Compound & Space group & System & Method & Calculated E$_{gap}$ [eV] & measured \\
\hline
zinc monoselenide (ZnSe) & P6$_3$mc & in the unit cell of MnSe & PBE0 & 2.50 & unstrained ZnSe (P63mc): band gap 2.79 eV (single crystal, 295 K, photoconductivity maximum) \\
titanium orthosilicate (TiSiO$_4$) & Cmmm & in the unit cell of SiGeO$_4$ & GW (G₀W₀@LDA) & 2.98 & - \\
ordered Hf$_{1.5}$Zr$_{1.5}$CN & Pm & - & PW91 & 0.00 & - \\
ordered CdS$_{0.8}$Te$_{0.2}$ & I$\bar{4}$m2 & - & HSE06 & 1.44 & CdS0.8Te0.2 (alloy, wurtzite, P63mc): optical gap 2.0 eV (film, direct allowed transition, optical transmission) \\
orthorhombic calcium dihydride & - & - & r2SCAN & 3.50 & - \\
AlBN$_2$ & P$\bar{4}$m2 & -2.4% (001) biaxial strain & HSE06@PBE & 4.53 & - \\
HfTe2 & Pa-3 & - & LDA (VWN) & 0.00 & - \\
NaLiNb2O6 & R3 & +3% uniaxial strain along [0001] & PBE & 3.30 & - \\